Simulation summary

With r²SCAN+SOC, we obtain for BiSAt in P2$_1$/m, monoclinic a VB spin splitting of 0.00 meV, a spin-splitting parameter α of the valence band of 0.00 eV Å, a conduction-band spin splitting of 0.00 meV and a SOC-induced spin-splitting parameter α (conduction band) of 0.00 eV Å.

Calculations on MgNi$_2$IrC in P4/mmm, tetragonal with r2SCAN meta-GGA yield a V/N of 11.8 Å3/atom.

With r²SCAN+rVV10, we obtain for K$_6$RaBr$_8$ in Fm$\bar{3}$m, cubic an energy offset between the first and second valence bands of 0.00 eV.

Calculations on Sn(OH)Cl (tin(II) hydroxychloride) in C2/m, monoclinic with r²SCAN+rVV10 yield a H 1s electron count per atom (filled states) of 0.3, a H 1s-band center vs. VBM (occupied states) of -7.14 eV, a Cl 3p electron count per atom (filled states) of 5.5 and a Cl 3p-band center vs. VBM (occupied states) of -2.50 eV.

With r²SCAN+rVV10 shifted to the HSE06 gap, we obtain for RaAg$_2$GeSe$_4$ in I222, orthorhombic a refractive index along the a axis at 589 nm of 2.91, a refractive index at 589 nm for light polarized along b of 2.90 and a refractive index n$_c$ at 589 nm of 2.69.

With r2SCAN meta-GGA, we obtain for Rh2Al5 in P63/mmc a formation enthalpy of -0.80 eV/atom.

Calculations on CTA (CsTiO(AsO$_4$)) with r2SCAN meta-GGA yield an energy offset between the first and second valence bands of 0.00 eV.

Calculations on Sr2Pt4ZnIn3 in P-4m2 with r2SCAN meta-GGA yield an average atomic basin volume of strontium from Bader analysis of 19.4 Å3, an average atomic basin volume of platinum from Bader analysis of 28.2 Å3, an average atomic basin volume of zinc from Bader analysis of 16.2 Å3 and an average atomic basin volume of indium from Bader analysis of 19.6 Å3.

With r²SCAN+U+rVV10, we obtain for CrCl$_3$ (chromium(III) chloride) in C2/m, monoclinic a magnetization M of 0.75 μB per atom. As measured, CrCl3 (rhombohedral low-temperature phase, R-3) has a saturation moment per atom of 0.75 μB (in a saturating field, 2 K, magnetization).

Calculations on CeNiSn$_3$ in Cmmm, orthorhombic with r2SCAN meta-GGA yield a N(E$_F$) with SOC of 0.35 per eV per atom.

Calculations on YZnGa$_3$ in C2, monoclinic with r2SCAN meta-GGA (remark: elastically unstable) yield a 44 component of the elastic stiffness tensor in Voigt notation of 11.9 GPa, a 55 component of the elastic stiffness tensor in Voigt notation of 30.4 GPa, a 66 component of the elastic stiffness tensor in Voigt notation of 22.4 GPa, a 15 component of the elastic stiffness tensor in Voigt notation of 1.1 GPa, a 25 component of the elastic stiffness tensor in Voigt notation of -3.3 GPa and a 35 component of the elastic stiffness tensor in Voigt notation of -9.2 GPa.

With r2SCAN meta-GGA, we obtain for BaCaLaBiO$_6$ in P$\bar{1}$, triclinic a V/N of 16.0 Å3/atom.

With r2SCAN meta-GGA, we obtain for Ag$_2$Zn$_3$ in C2/m, monoclinic a reflectivity at 450 nm of 66 %, a reflectivity at 550 nm of 66 %, a reflectivity at 633 nm of 70 % and a reflectivity at 650 nm of 72 %.

Calculations on TiRu$_3$P$_2$ in Pmc2$_1$, orthorhombic with r2SCAN meta-GGA yield a NN Ru–P separation of 2.23 Å and a NN Ti–P separation of 2.58 Å.

Calculations on Zr$_5$Al$_2$Sb in I4/mcm, tetragonal with r2SCAN meta-GGA yield a (ρλ)_max (worst transport axis) of 25.6 ×10⁻¹⁶ Ω m².

Calculations on CdSbS$_2$Cl in Pnma, orthorhombic with r2SCAN meta-GGA yield an average atomic basin volume of cadmium from Bader analysis of 16.6 Å3, an average atomic basin volume of antimony from Bader analysis of 22.3 Å3, an average atomic basin volume of sulfur from Bader analysis of 26.0 Å3 and an average atomic basin volume of chlorine from Bader analysis of 28.6 Å3.